{"compound": "KMo2AgC2", "space_group": "No. 187", "method": "GGA-PBE", "lattice constant a [angstrom]": 3.157, "c-axis length [angstrom]": 10.96, "density ρ [g/cm³]": 6.372, "mean nearest-neighbour distance [angstrom]": 2.323, "shortest K–X distance (X in the first shell) [angstrom]": 2.906, "d_max from K to its first coordination shell [angstrom]": 3.157}
{"compound": "CoNiZnSn", "space_group": "No. 99", "method": "GGA-PBE", "lattice constant a [angstrom]": 3.107, "c-axis length [angstrom]": 5.757, "density ρ [g/cm³]": 9.018, "mean nearest-neighbour distance [angstrom]": 2.604, "shortest Zn–X distance (X in the first shell) [angstrom]": 2.586, "d_max from Zn to its first coordination shell [angstrom]": 3.107}
{"compound": "AlCoPtNi", "space_group": "No. 47", "system": "uniaxial [001] strain of -2%", "method": "GGA-PBEsol", "lattice constant a [angstrom]": 3.657, "cell length b [angstrom]": 3.682, "c-axis length [angstrom]": 3.630, "density ρ [g/cm³]": 11.54, "mean nearest-neighbour distance [angstrom]": 2.576, "shortest Al–X distance (X in the first shell) [angstrom]": 2.576}
{"compound": "Hf2Ag", "space_group": "No. 139", "method": "GGA-PBEsol", "lattice constant a [angstrom]": 3.174, "c-axis length [angstrom]": 11.81, "density ρ [g/cm³]": 12.97, "mean nearest-neighbour distance [angstrom]": 2.969}
{"compound": "PdTeSe", "space_group": "No. 156", "method": "rev-vdW-DF2", "lattice constant a [angstrom]": 3.931, "c-axis length [angstrom]": 4.967, "density ρ [g/cm³]": 7.818, "mean nearest-neighbour distance [angstrom]": 2.627}
{"compound": "Hf3ZrN4", "space_group": "No. 166", "system": "biaxial ε_∥ = +3%, (10-10) plane", "method": "GGA-PBE", "lattice constant a [angstrom]": 3.190, "c-axis length [angstrom]": 32.56, "density ρ [g/cm³]": 11.57, "mean nearest-neighbour distance [angstrom]": 2.263, "shortest Hf–X distance (X in the first shell) [angstrom]": 2.238, "d_max from Hf to its first coordination shell [angstrom]": 2.320}
{"compound": "InGaNAs", "space_group": "No. 156", "method": "GGA-PBEsol", "lattice constant a [angstrom]": 3.751, "c-axis length [angstrom]": 6.189, "density ρ [g/cm³]": 6.022, "mean nearest-neighbour distance [angstrom]": 2.131, "shortest N–X distance (X in the first shell) [angstrom]": 1.945, "d_max from N to its first coordination shell [angstrom]": 1.945}
{"compound": "EuCo2Al9", "space_group": "No. 191", "method": "GGA-PBE", "lattice constant a [angstrom]": 7.877, "c-axis length [angstrom]": 3.878, "density ρ [g/cm³]": 4.085, "mean nearest-neighbour distance [angstrom]": 2.510, "shortest Co–X distance (X in the first shell) [angstrom]": 2.274, "d_max from Co to its first coordination shell [angstrom]": 2.544, "observed": "a = 7.865, c = 3.898 Å (293 K, diffraction)"}
{"compound": "GaAlBN3", "space_group": "P3m1", "system": "at 7.5 GPa", "method": "GGA-PBEsol", "lattice constant a [angstrom]": 2.929, "c-axis length [angstrom]": 7.245, "density ρ [g/cm³]": 4.613, "mean nearest-neighbour distance [angstrom]": 1.717, "shortest N–X distance (X in the first shell) [angstrom]": 1.505, "d_max from N to its first coordination shell [angstrom]": 1.914}
{"compound": "Ba2CaOsO6", "space_group": "No. 225", "method": "GGA-PBE", "lattice constant a [angstrom]": 8.441, "density ρ [g/cm³]": 6.637, "mean nearest-neighbour distance [angstrom]": 2.185, "shortest Ca–X distance (X in the first shell) [angstrom]": 2.278, "d_max from Ca to its first coordination shell [angstrom]": 2.278, "observed": "a = 8.346 Å (B-site ordered cubic double perovskite, powder, 3.5 K, Rietveld refinement)"}
{"compound": "Sn4S5Se3", "space_group": "No. 8", "system": "at a pressure of 4 GPa", "method": "PBE+D3(BJ)", "lattice constant a [angstrom]": 23.11, "cell length b [angstrom]": 3.677, "c-axis length [angstrom]": 6.353, "density ρ [g/cm³]": 5.569, "mean nearest-neighbour distance [angstrom]": 2.595, "shortest Se–X distance (X in the first shell) [angstrom]": 2.664}
{"compound": "W3MoO12", "space_group": "No. 123", "system": "biaxial ε_∥ = -2%, (110) plane", "method": "DFT-LDA", "lattice constant a [angstrom]": 7.558, "c-axis length [angstrom]": 3.710, "density ρ [g/cm³]": 6.582, "mean nearest-neighbour distance [angstrom]": 1.871, "shortest O–X distance (X in the first shell) [angstrom]": 1.855, "d_max from O to its first coordination shell [angstrom]": 1.896}
{"compound": "hafnium(IV) oxide", "space_group": "No. 12", "system": "biaxial ε_∥ = +0.8%, (100) plane", "method": "r2SCAN meta-GGA", "lattice constant a [angstrom]": 13.01, "cell length b [angstrom]": 3.981, "c-axis length [angstrom]": 7.017, "density ρ [g/cm³]": 8.075, "mean nearest-neighbour distance [angstrom]": 1.990, "shortest O–X distance (X in the first shell) [angstrom]": 1.912, "observed": "unstrained HfO2 (phase not stated): density 10.01 g/cm³"}
{"compound": "Mn2ZnAl", "space_group": "P4/mmm", "method": "GGA-PBEsol", "lattice constant a [angstrom]": 2.709, "c-axis length [angstrom]": 6.945, "density ρ [g/cm³]": 6.589, "mean nearest-neighbour distance [angstrom]": 2.584}
{"compound": "K2NiF4-type Ba2RuO4", "space_group": "No. 139", "method": "GGA-PBEsol", "lattice constant a [angstrom]": 3.942, "c-axis length [angstrom]": 13.37, "density ρ [g/cm³]": 7.028, "mean nearest-neighbour distance [angstrom]": 2.198, "shortest Ba–X distance (X in the first shell) [angstrom]": 2.676, "d_max from Ba to its first coordination shell [angstrom]": 2.790, "observed": "a = 3.99, c = 13.43 Å (powder, X-ray diffraction)"}
{"compound": "MoIrGe2", "space_group": "No. 4", "system": "biaxial ε_∥ = -1.6%, (001) plane", "method": "r2SCAN meta-GGA", "lattice constant a [angstrom]": 4.853, "cell length b [angstrom]": 4.764, "c-axis length [angstrom]": 5.240, "density ρ [g/cm³]": 11.88, "mean nearest-neighbour distance [angstrom]": 2.470, "shortest Mo–X distance (X in the first shell) [angstrom]": 2.500}